Task: estimate the r2SCAN meta-GGA result for Cs<sub>2</sub>PbCdBr<sub>6</sub> [P4/mmm, No. 123].
Answer: E<sub>form</sub> -1.58 eV per atom

Q: What does DFT (PBE) give for rock-salt CsCl [Fm-3m] (remark: without LO-TO splitting)?
A: The ω<sub>max</sub>(Γ) is 88 cm⁻¹.
When CsCl (Pm-3m) is measured, the highest zone-centre phonon is 101 cm⁻¹ (film, far-infrared transmission).

Task: estimate the DFT (PBE) result for TiV<sub>2</sub>NbO<sub>8</sub> [C2/m, No. 12] (biaxially strained by +2.4% in the (010) plane).
Answer: first-shell O bond distance (max.) 2.079 angstrom and lattice strain Δd/d<sub>0</sub> of the (010) planes -1.327 %

Q: What does PET-OMat-S (machine-learned potential) give for Ti2Ga [P63/mmc] (remark: without LO-TO splitting)?
A: The ω<sub>max</sub>(Γ) is 288 cm⁻¹.

Task: estimate the MACE-MPA-0+D3(BJ) (machine-learned potential) result for Ag5F3I2 [Immm].
Answer: V/N 19.4 Å³ per atom

Task: estimate the PET-OMat-S+D3(BJ) (machine-learned potential) result for ZnGeN<sub>2</sub> (zinc germanium nitride) [P3m1, No. 156].
Answer: E<sub>form</sub> -0.15 eV per atom

Q: What does GFN1-xTB (tight binding) give for B1 gallium(III) nitride (+0.8% uniaxial strain parallel to [111])?
A: The V/N is 11.0 Å³ per atom.
When unstrained GaN (P63mc) is measured, the volume is 11.52 Å³/atom (diffraction).

Q: What does r2SCAN meta-GGA give for Ga<sub>4</sub>AlN<sub>5</sub> [I-4m2, No. 119]?
A: The V/N is 11.2 Å³ per atom.